TiTaMoRh in F4̄3m was studied in PET-OMAD-S (machine-learned potential), where its V/N equals 15.4 Å^3/atom.
The point defect Br_Te (next to 6 Pb) in Pb₂SnSTe₂ in P3m1 (sublattice concentration 1/8) was studied in DFT-r2SCAN (remark: doubtful: the cells may differ in a second way, such as a distortion that only some of them made, so their differences needn't come from the stated change), where its cell length c equals 10.84 Å and its change in average atomic volume equals 0.212 %.
Within HSE06+D3, CdI2 in C2/m is found to have a V/N of 37.2 Å^3/atom. As measured, CdI2 (P3m1) has a volume of 35.47 Å³/atom (diffraction).
Within DFT-PBEsol, YRu₆P₄ in P6̄m2 is found to have an average DOS within approximately ±0.4 eV of the Fermi level of 0.468 states/eV per atom.
Within r2SCAN+D3(BJ), the point defect Zr_Hf (next to 3 Se and 3 Te) in Hf₂SnSe₄Te₂ in P3m1 (sublattice concentration 1/8) is found to have an average DOS within approximately ±0.4 eV of the Fermi level of 0.171 states/eV per atom.
Co₄Zn in I4/m was studied in OFR2, where its magnetic moment equals 1.28 μ_B/atom.
Within DFT-PBEsol, the point defect Pt_Rh in Ba₂RuRhGe₂ in P4̄m2 (sublattice concentration 1/4) is found to have an energy of substitution of -0.16 eV.
the YTaN₂O(1 1 0) surface in Pmc2₁ (6.3 Å thick) was studied in DFT-PBEsol, where its E_vac − E_CBM equals 4.03 eV.
Within HSE12s, the CePd₂In(101̄0) surface in P6₃/mmc (4.0 Å thick) is found to have a calculated energy gap of 0.00 eV. As measured, bulk CePd2In (P63/mmc) has a band gap of 0 eV (a metal, no gap).
TaNb3Pt4Si4 in Pm was studied in DFT-PBEsol, where its V/N equals 15.0 Å^3/atom.
the FePt₂Au(112̄0) surface in R3̄m (8.3 Å thick) was studied in DFT-HSE06, where its work function Φ equals 4.68 eV.
Within DFT-PBEsol, Ta substituting for Ti in TiPtCu4 in F-43m (1 in 4) is found to have an average DOS within approximately ±0.4 eV of the Fermi level of 0.485 states/eV per atom.